When ZnNiTcO4 in P1, no. 1 is calculated with r²SCAN+U, the E_form is -1.55 eV per atom.
We ran r²SCAN+U on MgMnP2O7 in P-1 and found that its E_form is -2.63 eV per atom.
We ran r2SCAN on Mg2PdF8 in C2/m, no. 12 and found that its E_form is -2.69 eV per atom.
When Sr3CuSb2O9 in C2/m, no. 12 is calculated with r²SCAN+U, the E_form is -2.27 eV per atom.
We ran r²SCAN+U on RaY2CoO5 in Immm and found that its E_form is -3.10 eV per atom.
We ran r²SCAN+rVV10 on Ba(OH)I·4H2O in P-1 and found that its E_form is -1.34 eV per atom.
When Sr4Y2Cu4Fe2O15 in Fmmm, no. 69 is calculated with r²SCAN+U, the E_form is -2.26 eV per atom.
We ran r2SCAN on Nd2Zn5Sn in Cmcm and found that its E_form is -0.52 eV per atom.
We ran r2SCAN on Sr2ScPaO6 in P21/c, no. 14 and found that its E_form is -3.65 eV per atom.
When C8H8Cu3Na2O16 in P-1 is calculated with r²SCAN+rVV10, the E_form is -1.03 eV per atom.
We ran r²SCAN+U on MnHf4(PO4)6 in R-3, no. 148 and found that its E_form is -3.04 eV per atom.
When La4AgGeO in Cmcm, no. 63 is calculated with r2SCAN, the E_form is -1.21 eV per atom.
We ran r2SCAN on Au2ZrGa in I4/mmm, no. 139 and found that its E_form is -0.47 eV per atom.
When MnF5 in P21 is calculated with r²SCAN+U+rVV10, the E_form is -1.97 eV per atom.
When Cs2CuScI6 in Fm-3m, no. 225 is calculated with r²SCAN+rVV10, the E_form is -1.30 eV per atom.
When Ca2Au9Bi in R-3m, no. 166 is calculated with r2SCAN, the E_form is -0.38 eV per atom.
We ran r²SCAN+rVV10 on C26H10F8 in P-1 and found that its E_form is -0.33 eV per atom.
We ran r2SCAN on Ni2ZnB in C2/m, no. 12 and found that its E_form is -0.28 eV per atom.
When MnIrPd6 in Fm-3m, no. 225 is calculated with r2SCAN, the E_form is -0.14 eV per atom.
We ran r²SCAN+rVV10 on InSe in I4/mcm and found that its E_form is -0.56 eV per atom. Experiment gives InSe (R3m) a formation enthalpy of -118 kJ/mol (at 298 K).
We ran r²SCAN+rVV10 on CrMoS4 in P-6m2, no. 187 and found that its E_form is -0.84 eV per atom.
When SrZn3Al2 in Cmcm, no. 63 is calculated with r2SCAN, the E_form is -0.24 eV per atom.
When BaAg2BS4 in I-42m, no. 121 is calculated with r2SCAN, the E_form is -0.86 eV per atom.
We ran r2SCAN on ScHfP2 in I41/amd and found that its E_form is -1.57 eV per atom.
When NbAu2 in I4/mmm, no. 139 is calculated with r2SCAN, the E_form is -0.15 eV per atom.
We ran r2SCAN on RaPdTeO6 in P312, no. 149 and found that its E_form is -1.48 eV per atom.
When Ir2VSi in P4/mmm, no. 123 is calculated with r2SCAN, the E_form is -0.63 eV per atom.
We ran r²SCAN+U on Li2Fe2O(PO4)2F in P1, no. 1 and found that its E_form is -2.26 eV per atom.
When Nb3V2Ru in Cmmm, no. 65 is calculated with r2SCAN, the E_form is -0.17 eV per atom.
We ran r2SCAN on Li3Ca2TaSe6 in C2/m, no. 12 and found that its E_form is -1.53 eV per atom.
When Ca2NiRhGa in Imm2 is calculated with r2SCAN, the E_form is -0.50 eV per atom.
We ran r2SCAN on K2Sr3Si3O10 in C2/c, no. 15 and found that its E_form is -3.05 eV per atom.